DFT results

stannite-type SnHgCu2S4 by DFT-HSE06 -> calculated largest energy gap near the Fermi level 0.729 eV, calculated E_LUMO − E_HOMO 0.729 eV; vs lab value: optical gap 0.9 eV (at an unstated temperature)
Ni3Rh3Ta2 in Pmmm, neutral Ta vacancy, calculated in a cell of 32 atoms by DFT-r2SCAN -> average DOS within approximately ±0.4 eV of the Fermi level 0.597 states/eV per atom, DOS spin polarization near EF -32.99 %, net spin magnetisation per cell 5.613 Bohr magnetons, highest spin moment of any atom 0.448 Bohr magnetons
HgAsP in R3m by HISS -> calculated Eg^dir 1.571 eV
Pu4SeS3 in Pm-3m by MACE-MPA-0 (machine-learned potential) -> shear modulus (VRH average) 47.82 GPa, isotropic Young's modulus in the Voigt–Reuss–Hill (VRH) scheme 118.2 GPa, maximum zone-centre vibrational frequency of the computational cell 233.7 1/cm, ΔH_mix relative to PuSe (Fm-3m) and PuS (Fm-3m) 20.17 meV per atom, ν_VRH 0.236, polycrystalline longitudinal elastic wave velocity vl 3.632 km/s
Sc4CSe2S in Cmmm by DFT-PBEsol -> calculated E_gap 0.00 eV
Ba3ScTi2O9 in P-3m1, neutral Sc-on-Ti antisite, 30-atom cell by TASK (remark: doubtful) -> net spin magnetisation per cell 3 Bohr magnetons
NbHf4C5 in I4/m, (100) surface plane, 14.5-Å-thick slab by DFT-r2SCAN -> WF 3.60 eV
Al4Ga2P3As3 in P3m1, Hg on the Al site (site 4 of 4), substituted fraction x = 1/16 by DFT-PBEsol (remark: doubtful: the moment doesn't fit the electron count, so bands are partly filled on this k-mesh) -> net spin magnetisation per cell 0.555 Bohr magnetons, highest spin moment of any atom 0.062 Bohr magnetons
Ga2HgPo4 in I-42m, Al on the Ga site, substituted fraction x = 1/10 by DFT-r2SCAN -> ΔE_sub -0.18 eV
In3BiS6 in P2_1/m, (010) surface plane, 3.9-Å-thick slab by DFT-PBEsol -> valence band maximum below the vacuum level 6.14 eV
CoI2O6 in P2_1 by DFT-HSE06 -> calculated largest energy gap near the Fermi level 4.009 eV, calculated E_LUMO − E_HOMO 4.009 eV, highest spin moment of any atom 2.711 Bohr magnetons; vs lab value: band gap 3.7 eV (powder, optical absorption edge)
Al2In3NP4 in Cm, neutral P vacancy (next to 2 Al and 2 In), calculated in a cell of 30 atoms by DFT-PBEsol -> calculated largest energy gap near the Fermi level 0.223 eV, calculated E_LUMO − E_HOMO 0.000 eV